With GGA-PBEsol, we obtain for rocksalt SnAs a room-temperature resistivity of 7.5 μΩ·cm. As measured, it has a resistivity of 50 μΩ cm (298 K).
Calculations on cubic CdF2 (+2.25% biaxial strain in the (001) plane) with GGA-PBEsol yield a computed direct band gap of 3.269 eV. Experimentally, unstrained CdF2 (Fm-3m) has a smallest direct gap of 8.4 eV.
With GGA-PBEsol, we obtain for AgAl6 (R-3, No. 148) a room-temperature resistivity of 6.6 μΩ·cm.
With HSE06@PBE, we obtain for rocksalt CaS (+2.4% uniaxial strain along [001], other dimensions held) a computed band gap of 3.55 eV. Experimentally, unstrained CaS (Fm-3m) has a band gap of 4.41 eV.
Calculations on TiMo5Pt2 (P-4m2, No. 115) with GGA-PBE (remark: doubtful: it includes the strain energy of another functional's geometry) yield a formation enthalpy of -0.23 eV per atom.
With GGA-PBEsol, we obtain for L12 LuAl3 (Pm-3m) an isotropically averaged Drude plasma energy of 6.117 eV, a ρ0λ averaged over transport directions of 12.37 10⁻¹⁶ Ω m², a Poisson's ratio (Voigt–Reuss–Hill average) of 0.181, a polycrystalline longitudinal sound velocity of 5.492 km/s, an aggregate shear-wave velocity VS of 3.429 km/s and a ΘD (elastic) of 430.9 K.
With GGA-PBE, we obtain for CsAu (Pm-3m, No. 221) (-1.2% uniaxial strain along [001]) (remark: doubtful) an effective mass of electrons of 0.23 m_e.
Calculations on SrCd2As2 (P-3m1, No. 164) with PET-OMat-S (machine-learned potential) yield an atomic volume of 26.5 Å3/atom.
With AM05, we obtain for In4P3Sb (I-42m) a computed band gap of 0.24 eV.
With r²SCAN, we obtain for Ag2Au (R-3m, No. 166) an atomic volume of 17.3 Å3/atom.
With PET-OMat-S (machine-learned potential), we obtain for ordered Ga0.5Al1.5NAs (P-4m2, No. 115) an atomic volume of 16.4 Å3/atom.
With GGA-PBEsol, we obtain for ordered In0.5Al0.5P (P3m1, No. 156) (-1.5% biaxial strain in the (0001) plane) a bulk elastic modulus of 83 GPa.
Calculations on half-Heusler TaCoSn (F-43m) with HSEsol yield a computed direct band gap of 1.954 eV.
Calculations on AlAs with HSE03 yield a computed band gap of 1.95 eV. Experimentally, AlAs (F-43m) has a band gap of 2.16 eV (approximate).
Calculations on tetragonal SiS2 (-4.5% biaxial strain in the (001) plane) with PBE+D3(BJ) yield an atomic volume of 20.1 Å3/atom. In the lab, unstrained SiS2 (I-42d) shows a volume of 21.34 Å³/atom (diffraction).
Calculations on wurtzite ZnO (P63mc) (+2.25% biaxial strain in the (0001) plane, other dimensions held) with GGA-PBEsol yield a hole effective mass (harmonic mean over directions) of 0.382 m_e, a strain energy Es of 9.661 meV/atom and an average in-plane stress (σxx + σyy)/2 (tensile > 0) of 6.808 GPa. In the lab, unstrained ZnO (wurtzite, P63mc) shows a hole mass of 0.59 m_e.
With MACE-MPA-0 (machine-learned potential), we obtain for Ta2HfC3 (I4/mmm, No. 139) an atomic volume of 11.6 Å3/atom.
Calculations on WMoIrAg (Pmm2, No. 25) with r²SCAN yield a Poisson's ratio (Voigt–Reuss–Hill average) of 0.311, a polycrystalline longitudinal sound velocity of 5.215 km/s, an aggregate shear-wave velocity VS of 2.733 km/s and a ΘD (elastic) of 366.4 K.
With GGA-PBEsol, we obtain for rock-salt ScAs (Fm-3m) (+1% biaxial strain in the (001) plane) a D(E) averaged from about 0.2 eV below to about 0.2 eV above EF of 0.138 states/eV per atom, an isotropically averaged Drude plasma energy of 3.043 eV, an intraband plasma energy for polarisation parallel to the basal plane of 3.018 eV, a Drude plasma energy ħω_p along the c axis of 3.093 eV, a ρ0λ averaged over transport directions of 38.99 10⁻¹⁶ Ω m² and a resistivity–mean free path product in the basal plane of 39.49 10⁻¹⁶ Ω m².
With GGA-PBEsol, we obtain for LuC2 (I4/mmm, No. 139) (on the lattice of YC2) an average nearest-neighbour interatomic distance of 1.681 angstrom and a mean distance between the lutetium site and the 10 closest atoms of 2.600 angstrom.
Calculations on beta-cristobalite SiO2 (I-42d, No. 122) with GGA-PBEsol yield a lowest zone-centre optic mode frequency (negative when imaginary) of 138.6 cm-1.
Calculations on TiTaW2 (Cmm2, No. 35) with GGA-PBEsol yield a bulk elastic modulus of 224 GPa.
With GGA-PBEsol, we obtain for half-Heusler LiZnP (at 12 GPa) a G_Hill of 68.45 GPa, an isotropic Young's modulus in the Voigt–Reuss–Hill (VRH) scheme of 172.1 GPa, an elastic stiffness coefficient c11 of 192.0 GPa, an elastic stiffness coefficient c12 of 81.29 GPa and an elastic stiffness coefficient c44 of 78.87 GPa.
Calculations on ZrWAlC (P63mc, No. 186) with GGA-PBEsol yield an elastic stiffness coefficient c33 of 303.4 GPa, an elastic stiffness coefficient c44 of 137.7 GPa, a Poisson's ratio (Voigt–Reuss–Hill average) of 0.227, a polycrystalline longitudinal sound velocity of 6.097 km/s, an aggregate shear-wave velocity VS of 3.623 km/s and a ΘD (elastic) of 487.7 K.
With GGA-PBEsol, we obtain for ordered In0.5Al0.5N (R-3m, No. 166) (+1.12% shear strain between [1-100] and [0001]) a G_Hill of 134.6 GPa, an isotropic Young's modulus in the Voigt–Reuss–Hill (VRH) scheme of 334.1 GPa, a strain energy Es of 0.492 meV/atom, a shear component of the stress tensor of 1.357 GPa and a Poisson's ratio (Voigt–Reuss–Hill average) of 0.241.
With vdW-DF-cx, we obtain for α-CuGaO2 an atomic volume of 11.2 Å3/atom. Measurements on it find a volume of 11.32 Å³/atom (diffraction).
With r²SCAN, we obtain for TaMoC2 (P-6m2, No. 187) a room-temperature resistivity of 37.5 μΩ·cm.
With GGA-PBEsol, we obtain for SrGaSiH (P3m1, No. 156) a crystallographic density Dx of 4.286 g/cm³, an average nearest-neighbour interatomic distance of 2.099 angstrom, an a of 4.150 angstrom, a lattice constant c of 4.843 angstrom and a mean distance between the silicon site and the 3 closest atoms of 2.447 angstrom. Experimentally, SrGaSiH (P3m1) has a = 4.188, c = 5.003 Å (diffraction).
Calculations on TiNi (P4/nmm, No. 129) with GGA-PBEsol yield a crystallographic density Dx of 6.728 g/cm³, an average nearest-neighbour interatomic distance of 2.473 angstrom, an a of 3.063 angstrom, a lattice constant c of 5.607 angstrom and a mean distance between the nickel site and the 9 closest atoms of 2.540 angstrom. When TiNi (phase not stated) is measured, the density is 6.5 g/cm³ (296 K, Nitinol 55, 55 wt% Ni).
With GGA-PBEsol, we obtain for PtCoO2 delafossite (remark: doubtful) a ρph(300 K) in the ab plane of 2.611 μΩ·cm, a phonon-limited resistivity along the c axis at room temperature of 2329 μΩ·cm, an EPC constant λ of 0.064 and a mean free path le of conduction electrons at room temperature of 52.92 nm. Experiment gives it a resistivity of 2.1 μΩ cm (delafossite, single crystal, in the basal plane, 295 K, four-probe a.c. transport) and a resistivity of 1.8 μΩ cm (delafossite 3R, single crystal, in the basal plane, 295 K, electrical transport).
Calculations on LaYCu2O4 (P2/m, No. 10) with rSCAN (remark: doubtful: it includes the strain energy of another functional's geometry) yield an energy of mixing ΔE_mix (reference states: LaCuO2 and YCuO2, both in space group R-3m) of 16.32 meV/atom.
With LDA, we obtain for BeSO4 (I-4, No. 82) an atomic volume of 11.2 Å3/atom. When BeSO4 (I-4) is measured, the volume is 11.59 Å³/atom (diffraction).